Task: estimate the DFT (PBEsol) result for Al2BaGe2O8 in P-3 (remark: doubtful).
Answer: hole effective mass m_h* harmonically averaged over directions 6.273 m₀

Task: estimate the r2SCAN meta-GGA result for SnCd6O8 in Fm-3m.
Answer: cell volume per atom 13.7 Å³ per atom

Task: estimate the DFT-LDA result for CaSr2B2O6 in C2/m.
Answer: CBM effective mass 0.56 m₀

Task: estimate the DFT (PBEsol) result for Al2GaIn2N5 in I-4m2 (remark: doubtful).
Answer: static ε_r 11.2

Task: estimate the r2SCAN meta-GGA result for ordered Mo0.5W0.5S3 in P4/n (remark: doubtful: it relaxed to a cell whose proportions differ from the given one's by over 8%).
Answer: lowest ω_opt(Γ) (< 0 if imaginary) 20.45 cm⁻¹

Task: estimate the DFT (PBEsol) result for BaNaBO3 in C2/m.
Answer: static ε_r 10.8

Task: estimate the SevenNet-0 (machine-learned potential) result for CdCaSr4O6 in C2/m.
Answer: formation enthalpy -2.50 eV atom⁻¹

Task: estimate the DFT (PBEsol) result for NiCo2Mo3 in P-6m2 (at the lattice parameters of Mo3Ru2Ni).
Answer: D(E) averaged from about 0.2 eV below to about 0.2 eV above E_F 1.103 states/eV per atom, spin polarization P close to the Fermi level -11.83 % and highest spin magnetic moment among all atomic sites 0.665 μB

In experiments on Cu2GeSe3 (Imm2), a = 5.589, c = 5.485 Å (298 K, on the paper's own axes). In experiments on unstrained Cu2GeSe3 (Imm2), the density is 5.57 g/cm³.
Q: What does r2SCAN meta-GGA give for orthorhombic copper germanium selenide in Imm2 ((010)-plane biaxial strain: +0.5%)?
A: The lattice parameter a is 4.007 angstrom, the cell length b is 11.68 angstrom, the lattice parameter c is 5.565 angstrom, the mass density is 5.567 g/cc, the average distance from each atom to its closest neighbor is 2.390 angstrom and the shortest Se nearest-neighbour distance is 2.378 angstrom.

Q: What does PBEsol+DMFT give for TaW4Mo in Cmm2?
A: The theoretical band gap is 0.00 eV.

Q: What does MS1 give for Nb2CaSrN2O4 in I4mm?
A: The hole effective mass m_h* harmonically averaged over directions is 1.073 m₀.

Task: estimate the MS-B86bl result for calcium iron arsenide in P-3m1 (remark: not the ground state).
Answer: formation enthalpy -0.44 eV atom⁻¹

Task: estimate the HSE06+D3(BJ) result for Bi2SrO4 in R-3m (ε_[11-20] = +1.5%, uniaxial).
Answer: theoretical minimum vertical band gap 3.663 eV

Q: What does r²SCAN+D3(BJ) give for YHBr2 in P63/mmc?
A: The hole effective mass m_h* harmonically averaged over directions is 1.748 m₀.

Task: estimate the MACE-MPA-0 (machine-learned potential) result for Co5V in Cmmm.
Answer: cell volume per atom 11.0 Å³ per atom

Experiment gives OsSi2 (Cmce) a formation enthalpy of -0.3963 eV/atom.
Q: What does OFR2 give for osmium disilicide in Fm-3m?
A: The formation enthalpy is -0.10 eV atom⁻¹.

Q: What does r²SCAN+rVV10 give for Sb4GaNAs4 in I-4 (remark: doubtful: it includes the strain energy of another functional's geometry)?
A: The formation enthalpy is 0.21 eV atom⁻¹.

Experiment gives unstrained CdSe (hexagonal, P63mc) a band gap of 1.74 eV.
Q: What does TPSSh give for cadmoselite (cadmium(II) selenide) (ε_[11-20] = +1.5%, uniaxial)?
A: The theoretical band gap is 1.37 eV.

Task: estimate the HSEsol+SOC result for GaCdZr4 in I422 (ε_[110] = +2%, uniaxial).
Answer: cell volume per atom 21.0 Å³ per atom

Task: estimate the r2SCAN meta-GGA result for Zn2GaPN4 in I-4.
Answer: hole effective mass m_h* harmonically averaged over directions 1.002 m₀

Task: estimate the rev-vdW-DF2 result for AlMoTi4 in P4/mmm (remark: doubtful: it includes the strain energy of another functional's geometry).
Answer: formation enthalpy -0.16 eV atom⁻¹

Q: What does HSE06 hybrid DFT give for InYAgNaI6 in R3?
A: The lowest ω_opt(Γ) (< 0 if imaginary) is 25.23 cm⁻¹.

Task: estimate the DD-r²SCANH result for Al2GaInN4 in I-4 (+3% biaxial strain parallel to (001), zero out-of-plane strain).
Answer: theoretical band gap 3.29 eV

Task: estimate the revTPSS result for Ag2B2STe2Se in C2 (remark: doubtful: it includes the strain energy of another functional's geometry).
Answer: formation enthalpy 0.07 eV atom⁻¹

Task: estimate the RPA@r²SCAN result for SnSc2PbO6 in R3.
Answer: formation enthalpy -2.68 eV atom⁻¹

Q: What does GFN1-xTB (tight binding) give for ordered InP0.75Sb0.25 in Amm2 (+1.5% biaxial strain parallel to (100), zero out-of-plane strain)?
A: The strain energy per atom is 5.297 meV per atom and the direction-averaged in-plane stress σ_ip (positive for tension) is 1.950 GPa.

Task: estimate the PET-OMat-S (machine-learned potential) result for In5B2PSb6 in R3m.
Answer: cell volume per atom 29.5 Å³ per atom

Task: estimate the r2SCAN meta-GGA result for PbGe12Si3 in P3m1.
Answer: theoretical band gap 0.00 eV

Q: What does HSE06+D3(BJ) give for VNbMgO2F8 in Cm?
A: The lowest ω_opt(Γ) (< 0 if imaginary) is 50.23 cm⁻¹.

Experiment gives unstrained Fe (Im-3m) a volume of 11.76 Å³/atom (298 K, diffraction).
Task: estimate the MACE-MPA-0 (machine-learned potential) result for A15 elemental iron in Pm-3n ((001)-plane biaxial strain: -1.2%).
Answer: cell volume per atom 11.4 Å³ per atom

Task: estimate the r2SCAN meta-GGA result for CoFeSrSi2 in I-4m2 ((001)-plane biaxial strain: +2.25%).
Answer: D(E) averaged from about 0.2 eV below to about 0.2 eV above E_F 0.522 states/eV per atom, strain energy per atom 12.69 meV per atom and direction-averaged in-plane stress σ_ip (positive for tension) 5.394 GPa

Task: estimate the r²SCAN+rVV10 result for MnK2Cl4Br2 in I4/mmm (remark: doubtful: it includes the strain energy of another functional's geometry).
Answer: formation enthalpy -1.68 eV atom⁻¹